Measurements on LaLuO3 (Pnma) find an optical gap of 5.6 eV (perovskite).
Task: estimate the HSEsol result for perovskite lanthanum lutetium oxide.
Answer: calculated band gap 6.38 eV

Task: estimate the Boltzmann equation in the hybrid HSE06 result for mercury ferrite in No. 227 (temperature: 300).
Answer: mean width of the phonons, as a share of their frequency, at 300 K by the Boltzmann equation in HSE06 4.02 %

Task: estimate the phonons alone in r2SCAN, at 300 K result for InPtSc in No. 189.
Answer: mean free path of electrons at 300 K in r2SCAN 3.9 nm

Task: estimate the r2SCAN+rVV10 result for Cd5Se4S in I-4 (temperature: 300).
Answer: lattice thermal conductivity along c at 300 K by the Boltzmann equation in r2SCAN 5.32 W/(m K)

Task: estimate the derived from AMSET without the carriers' screening of phonons (r2SCAN's bands fitted to HSE06's, with spin-orbit coupling), and from the phonons' Boltzmann equation (r2SCAN) result for chalcopyrite BeSnAs2 in I-42d.
Answer: peak figure of merit with holes at 900 K for the lattice scaled from 300 K 0.441

Task: estimate the r²SCAN result for SrLiSbS3 in No. 14.
Answer: bulk modulus 31 GPa

Task: estimate the Boltzmann equation in the hybrid HSE06 result for orthorhombic MgGeN2 in Pna21.
Answer: share of the lattice thermal conductivity that is tunnelling between modes at 300 K by the Boltzmann equation in HSE06 0.43 %, ratio of the best direction's lattice thermal conductivity to the worst's at 300 K by the Boltzmann equation in HSE06 1.08, lattice thermal conductivity in HSE06 at 300 K in the worst direction 64.2 W/(m K), mean width of the phonons, as a share of their frequency, at 300 K by the Boltzmann equation in HSE06 0.40 % and mean lattice thermal conductivity at 300 K by the Boltzmann equation in HSE06 67.02 W/(m K)

Task: estimate the r²SCAN result for SNAS (NbAl3Sr3Si2O14).
Answer: lattice thermal conductivity along a at 300 K by the Boltzmann equation in r2SCAN 2.33 W/(m K), lattice thermal conductivity along b at 300 K by the Boltzmann equation in r2SCAN 2.33 W/(m K), lattice thermal conductivity along c at 300 K by the Boltzmann equation in r2SCAN 3.69 W/(m K), free path beyond which half of the heat is carried at 300 K by the Boltzmann equation in r2SCAN 21.3 nm, mean lattice thermal conductivity with one isotope of each element at 300 K by the Boltzmann equation in r2SCAN 2.80 W/(m K) and share of the heat-carrying phonons' scattering that is by four-phonon collisions at 300 K by the Boltzmann equation in r2SCAN 11.3 %

Task: estimate the r²SCAN result for Zn5V4 in No. 139.
Answer: net moment 0.00 μB/atom

Q: What does r²SCAN give for RuZr2Si2 in No. 12?
A: The resistivity at 300 K of a square wire 8 nm wide in r2SCAN, with any correction for spin-orbit coupling is 78.9 μΩ cm, the Drude lifetime of the electrons at 300 K in r2SCAN, with any correction for spin-orbit coupling is 12.2 fs, the phonon-limited resistivity at 77 K by Ziman's formula in r2SCAN, with any correction for spin-orbit coupling is 7.68 μΩ cm, the plasma energy in r2SCAN, with any correction for spin-orbit coupling is 2.62 eV, the rise of the phonon-limited resistivity with temperature at 300 K in r2SCAN, with any correction for spin-orbit coupling is 0.378 % per K and the ratio of the highest to the lowest resistivity by direction is 1.71.

When InS (Pnnm) is measured, the volume is 23.29 Å³/atom (diffraction).
Task: estimate the r²SCAN result for indium monosulfide in No. 194.
Answer: volume 27.5 Å³/atom

Task: estimate the r2SCAN+U result for Ca2GeV2O8 in No. 12.
Answer: bulk modulus 136 GPa

Task: estimate the r²SCAN result for Nb2Bi24O41 in No. 16.
Answer: energy of formation -1.45 eV/atom

Q: What does r2SCAN+rVV10, from the Fermi surface give for Sn2InS4 in No. 65?
A: The mean plasma frequency is 3.85 eV.

Q: What does r²SCAN give for AlGa3P4 in No. 121?
A: The bulk modulus is 88 GPa.

Q: What does r²SCAN give for AlCdAgTe3(13-3) in No. 9?
A: The surface energy is 0.30 J/m2.

Q: What does DD-RSH-CAM, as a correction to r2SCAN give for Al3Ca3N5(10-1) in No. 2?
A: The ionisation energy by DD-RSH-CAM is 4.07 eV and the electron affinity by DD-RSH-CAM is -0.31 eV.

Q: What does r2SCAN+rVV10 give for Y4C5 in No. 55?
A: The energy of formation is -0.49 eV/atom.

Task: estimate the HSE result for PmLiTe2 in No. 156.
Answer: volume 32.9 Å³/atom

Q: What does r2SCAN+rVV10 give for In4HgTe3 in No. 121 (temperature: 300) (remark: without scattering by electrons; metallic, and in good metals electrons carry most of the heat; the lattice part leaves out scattering by electrons, so may be too high)?
A: The lattice thermal conductivity in its best direction at 300 K by the Boltzmann equation in r2SCAN is 0.41 W/(m K), the mean lattice thermal conductivity with one isotope of each element at 300 K by the Boltzmann equation in r2SCAN is 0.39 W/(m K), the lattice thermal conductivity along a at 300 K by the Boltzmann equation in r2SCAN is 0.41 W/(m K), the lattice thermal conductivity along b at 300 K by the Boltzmann equation in r2SCAN is 0.41 W/(m K) and the lattice thermal conductivity along c at 300 K by the Boltzmann equation in r2SCAN is 0.35 W/(m K).

Q: What does r2SCAN, with independent particles give for SnNiSc in No. 189?
A: The film's extinction coefficient k at 365 nm is 2.99 and the film's refractive index n at 365 nm is 2.72.

Q: What does r²SCAN give for GaScO3 in No. 148?
A: The shear modulus is 87 GPa and the Young's modulus is 230 GPa.

Task: estimate the HSE result for Ga4Sr3O9 in No. 2.
Answer: volume 15.2 Å³/atom

Task: estimate the HSE result for Ca2Sr2Sb2O in No. 139.
Answer: calculated band gap 1.43 eV

Q: What does r²SCAN give for Hg3Li in No. 194?
A: The volume is 21.5 Å³/atom.

Task: estimate the the Boltzmann equation for a metal (r2SCAN, scaled by Ziman's formula, with PBEsol's spin-orbit correction) result for Zr3HfN4 in No. 166.
Answer: phonon-limited resistivity at 77 K by Ziman's formula 1.86 μΩ cm

Measurements on IrSi (Pnma) find a formation enthalpy of -133.89 kJ/mol.
Q: What does GGA-PBEsol give for MnP-type IrSi in Pnma?
A: The energy of formation is -0.73 eV/atom.

Q: What does r²SCAN give for alpha-Cu2BaSe2(111)?
A: The surface energy is 0.53 J/m2.

Q: What does r²SCAN give for farringtonite magnesium phosphate in No. 14?
A: The lattice thermal conductivity in its best direction at 300 K by the Boltzmann equation in r2SCAN is 9.89 W/(m K).

Task: estimate the r²SCAN result for MgCu2SiS4 in No. 31.
Answer: lattice thermal conductivity along a at 300 K by the Boltzmann equation in r2SCAN 5.34 W/(m K), lattice thermal conductivity along b at 300 K by the Boltzmann equation in r2SCAN 4.09 W/(m K), lattice thermal conductivity along c at 300 K by the Boltzmann equation in r2SCAN 4.94 W/(m K), free path beyond which half of the heat is carried at 300 K by the Boltzmann equation in r2SCAN 133.3 nm, mean lattice thermal conductivity with one isotope of each element at 300 K by the Boltzmann equation in r2SCAN 4.82 W/(m K) and share of the heat-carrying phonons' scattering that is by four-phonon collisions at 300 K by the Boltzmann equation in r2SCAN 11.7 %

Q: What does r²SCAN give for the (112) surface of ScPt2Si in Cmcm?
A: The surface energy is 1.66 J/m2.

Task: estimate the r²SCAN result for Ag2MgSiSe4 in I-42m.
Answer: shear modulus 15 GPa and Young's modulus 41 GPa